compound, space group, case, experiment, theory, remark, result
Sc6AlSn, P4/mmm, +1.5% shear strain between [001] and [100], -, DFT-r2SCAN, -, DOS near EF (about ±0.2 eV) 1.698 states/eV per atom; ΔE vs. the undeformed cell 0.842 meV/atom; shearing stress (τ) 0.777 GPa
calcium sulfide CaS2, "Pna21, orthorhombic", -, -, HSE06+D3(BJ), -, calculated smallest valence-to-conduction band gap at the same k-point 3.234 eV
C2N2Se, "Pbca, orthorhombic", using the C2N2S cell parameters, -, N12, -, calculated energy gap 3.29 eV
Ba7Bi3S2, I4/mmm, -, -, DFT-PBEsol, -, mean atomic volume 41.8 A^3/atom
Cd2SnPbPAs3, "P1, triclinic", +3% biaxial strain parallel to (001), -, SCAN+rVV10, -, ΔE vs. the undeformed cell 9.607 meV/atom; mean biaxial stress (tension positive) 1.799 GPa
RaAs2O6, "P-31m, trigonal", -, -, DFT-r2SCAN, -, bulk modulus B 118 GPa
ZnSiP2, "Pna21, orthorhombic", -1.5% strain applied along the [100] axis, "ZnSiP2 (chalcopyrite, I-42d): band gap 2.13 eV (300 K, pseudodirect, undoped)", r²SCANh, -, calculated energy gap 2.09 eV
ordered Hf1.5Zr0.5C, "R-3m, rhombohedral", -, -, vdW-DF, doubtful: it includes the strain energy of another functional's geometry, formation energy -0.72 eV per atom
manganese molybdenum nitride Mn2MoN, "P-6m2, hexagonal", -, -, SevenNet-0 (machine-learned potential), -, mean atomic volume 11.3 A^3/atom
LiNi5, R32, -, -, MACE-MPA-0 (machine-learned potential), -, formation energy 0.00 eV per atom
Re3Fe2Co3, Pm, -, -, DFT-r2SCAN, doubtful: it includes the strain energy of another functional's geometry, formation energy 0.19 eV per atom
La3RuSi, Pm-3m, -, -, DFT-PBEsol, -, DOS near EF (about ±0.2 eV) 0.556 states/eV per atom; Hill shear modulus 26.83 GPa; isotropic Young's modulus in the Voigt–Reuss–Hill (VRH) scheme 70.20 GPa; second-order elastic constant C11 111.8 GPa; second-order elastic constant C12 35.69 GPa; second-order elastic constant C44 21.17 GPa
CdZnTe2, Pna21, "-3.6% uniaxial strain along [001], other dimensions held", -, BLYP+D3(BJ), -, calculated smallest valence-to-conduction band gap at the same k-point 1.078 eV
magnesium zirconium lead oxide Mg2ZrPbO6, "R3, rhombohedral", -, -, DFT-r2SCAN, -, density 6.258 g cm⁻³; average nearest-neighbour interatomic distance 2.052 Å; lattice parameter a 5.336 Å; cell parameter along the c axis 14.30 Å; Pb-site bond length averaged over the 6 nearest neighbours 2.199 Å
GdRu2Si2, I4/mmm, -, "ordered moment 6.98 μB (for Gd, at 5 K, by neutron diffraction, on a powder)", DFT-HSE06, -, DOS near EF (about ±0.2 eV) 0.369 states/eV per atom; spin polarisation of the electronic states near the Fermi level -9.97 %; highest spin magnetic moment among all atomic sites 7.102 μ_B
V4Mo3Fe, P4/mmm, -, -, DFT (LDA), -, total magnetic moment per atom 0.07 Bohr magnetons per atom
Ga2B2N3As, "Imm2, orthorhombic", using the Al2B2N3As cell parameters, -, DFT-r2SCAN, doubtful, electron band mass 0.90 m0
C14H20MnN2S10, "P-1, triclinic", -, -, rVV10, doubtful, electron band mass 3.44 m0
intermetallic Cu5Zn4Ga, "P4/mmm, tetragonal", -, -, DFT-HSE06, -, calculated energy gap 0.00 eV
ordered In0.75Ga0.25P, "I-42m, tetragonal", using the In3GaAs4 cell parameters, -, PET-OMat-S+D3(BJ) (machine-learned potential), -, second-order elastic constant C44 40.47 GPa; isotropic Poisson ratio (VRH) 0.155; longitudinal sound velocity vl (polycrystalline) 4.371 km/s; polycrystalline transverse sound velocity 2.792 km/s; θD^el 304.2 K
hafnium manganese boride Hf2Mn6B, "Fm-3m, cubic", -, -, DFT-r2SCAN, -, mean atomic volume 13.8 A^3/atom
hafnium titanium molybdenum nitride HfTiMo2N2, "Pm, monoclinic", -, -, DFT-r2SCAN, -, lattice parameter a 4.784 Å; b-axis lattice constant 3.004 Å; cell parameter along the c axis 5.317 Å; density 9.698 g cm⁻³; average nearest-neighbour interatomic distance 2.114 Å; conventional-cell β 91.15 °
V4Ni3, P6/mmm, -, -, MACE-MPA-0 (machine-learned potential), -, lowest Γ-point phonon frequency excluding acoustic modes (imaginary reported as negative) 100.0 cm⁻¹
As2Se3, "C2/m, monoclinic", under an applied pressure of 3 GPa, As2Se3 (phase not stated) at ambient pressure: electron mass 0.36 m_e, GLLB-SC, -, electron band mass 0.23 m0